With r2SCAN+rVV10, we obtain for lithium at the manganese position (Li_Mn) in L12 MnNi₃ (Pm-3m) (1 out of 8) a DOS within ~0.4 eV of E_F of 0.696 states/eV per atom, a DOS spin polarization near E_F of -30.11 %, a total spin moment per cell of 39.97 μ_B and a maximum local spin moment of 3.620 μ_B. With r2SCAN, we obtain for Li3Hg2In3Se8 (P-4) a K_0 of 37 GPa. With PBEsol, we obtain for the (1 0 0) facet of InGaSSe (Pmn2₁) (5.8 Å thin film) an electron affinity of 4.9 eV. Calculations on the (1 0 0) facet of Bi₂O₂Se (C2/c) (16.5 Å thin film) with HSE06 yield an average nearest-neighbor distance of 2.287 angstrom, an extent of the slab's atomic coordinates along the surface normal of 14.95 angstrom and a smallest interatomic separation of 2.094 angstrom. Calculations on the (0 1 0) facet of PbFe₂SnO₆ (Pmn2₁) (11.0 Å thin film) with r2SCAN (remark: not the ground state; doubtful: it includes the strain energy of another functional's geometry) yield a γ_surf of 0.7 J m⁻². With MS0, we obtain for a (0001) slab of CrAl₃ (~9 Å thick) a DOS within ~0.2 eV of E_F of 0.473 states/eV per atom, a DOS spin polarization near E_F of 1.69 % and a maximum local spin moment of 3.093 μ_B. With r2SCAN+D3(BJ), we obtain for Sb₂Se₂S (C2/m) a volume of 26 A^3/atom. Calculations on the (1 1 0) facet of HfAg₄Zn₅ (P4/mmm) (4.3 Å thin film) with r2SCAN+D3(BJ)-ATM (remark: doubtful) yield a DOS within ~0.2 eV of E_F of 0.402 states/eV per atom. Calculations on the (110) surface of BaSnNb2O8 (C2/m) (10.0 Å film) with HISS+SOC yield an electron affinity of 2.0 eV. Calculations on the (11-20) surface of In4P3As (R3m) (6.3 Å film) with PBEsol yield a calculated minimum direct band gap of 0.832 eV. Calculations on La₂AgIn₃ (P3m1) with PET-OMAD-S (machine-learned potential) (remark: without LO-TO splitting) yield a highest optical phonon frequency at Γ of 153 cm^-1. With optB88-vdW, we obtain for indium at the silicon position (In_Si) in Zr₂Si₂TeSe (P4mm) (1 out of 8) a DOS within ~0.4 eV of E_F of 0.256 states/eV per atom. With HSE06, we obtain for a neutral Mg vacancy in BaMg2AuZn (I4mm) (25-atom cell, from the pure elements) (remark: doubtful: it includes the strain energy of another functional's geometry) an E_f of 1.0 eV. With SOGGA, we obtain for cobalt at the niobium position (Co_Nb) in Nb₃Se₄ (P6₃/m) (1 out of 12) a DOS within ~0.4 eV of E_F of 0.443 states/eV per atom, a DOS spin polarization near E_F of -9.51 %, a total spin moment per cell of 1.285 μ_B and a maximum local spin moment of 1.208 μ_B. Calculations on Tl₃CoCl₅ (I4/mcm) with PBEsol (remark: doubtful: it relaxed to a cell whose proportions differ from the given one's by over 8%) yield a calculated largest gap near E_F of 0.583 eV and a calculated highest occupied to lowest unoccupied eigenvalue gap of 0.583 eV. With r2SCAN, we obtain for germanium at the bismuth position (Ge_Bi) (next to 1 Sb and 5 Se) in Bi₃SbSe₃ (P2₁/m) (1 out of 12) a substitution energy E_sub of 0.9 eV. Calculations on the (0 0 1) facet of Ag₂PO₄ (Fddd) (11.8 Å thin film) with HSEsol yield a calculated band gap E_g of 0.0 eV. Calculations on the (010) surface of Ca3Sc2HfAs6 (C2/m) (17.7 Å film) with r2SCAN yield an average nearest-neighbor distance of 2.721 angstrom, an extent of the slab's atomic coordinates along the surface normal of 16.57 angstrom and a smallest interatomic separation of 2.569 angstrom. With PBEsol, we obtain for the (0 1 0) facet of NbW (Cmmm) (6.8 Å thin film) a DOS within ~0.2 eV of E_F of 0.999 states/eV per atom. Calculations on the (11-20) surface of NiPtBi2 (P-3m1) (4.3 Å film) with MACE-MPA-0 (machine-learned potential) yield a γ_surf of 0.5 J m⁻². Calculations on scandium at the zirconium position (Sc_Zr) (site 2 of 2) in Lu₄Zr₃O₁₂ (P-1) (1 out of 6) with PBEsol yield a substitution energy E_sub of 2.4 eV. Calculations on lithium at the lead position (Li_Pb) (site 1 of 2) in MgPb₄Se₅ (C2/m) (1 out of 12) with PET-OMat-S (machine-learned potential) yield a substitution energy E_sub of -0.7 eV. With r2SCAN, we obtain for silver at the rhodium position (Ag_Rh) in ScRh₂Pt (P4/mmm) (25% Ag doping) a unit-cell parameter a of 3.955 angstrom, a length of lattice vector c of 3.971 angstrom, an average of the 12 shortest interatomic distances from the doping site of 2.800 angstrom and a relative change in mean atomic volume of 2.925 %. Calculations on a (100) slab of BeCN₂ (slab thickness of about 9 Å, surface indexed in the ordered cell) with WC yield an ionization potential of 5.9 eV. With PBEsol, we obtain for a (0001) film of CoPd (about 8 Å thick ({111} on the underlying cubic axes), with Pt for the outermost Pd) a work function φ of 5.4 eV. Calculations on Ga substituting for Nb in Li3NbO4 (I-43m) (1 in 4) with r2SCAN yield a substitution energy E_sub of 8.2 eV. With rVV10, we obtain for Td-WTe₂ a volume of 27 A^3/atom. Calculations on the (1 1 0) facet of ZrNbMn₂ (Fm-3m) (4.4 Å thin film) with PBEsol yield a DOS within ~0.2 eV of E_F of 1.205 states/eV per atom, a DOS spin polarization near E_F of -21.58 % and a maximum local spin moment of 1.929 μ_B. Calculations on C15b YbCu₄In with r2SCAN yield a unit-cell parameter a of 7.154 angstrom. Experimentally, YbCu4In (F-43m) has a = 7.157 Å (diffraction). With PET-OMat-S (machine-learned potential), we obtain for antimony at the vanadium position (Sb_V) (site 1 of 2) in TaWV₂S₈ (Pmm2) (1 out of 4) (remark: doubtful: it includes the strain energy of another functional's geometry) a substitution energy E_sub of 4.4 eV. With r2SCAN, we obtain for neutral antisite cobalt on the iron sublattice (Co_Fe) (site 1 of 2) in Fe₃Co₄ (I4/mmm) (35-atom supercell, Fe-rich conditions) an E_f of 0.9 eV. With HSE06, we obtain for the (11-20) surface of KBiSSe (R3m) (10.4 Å film) a γ_surf of 0.4 J m⁻².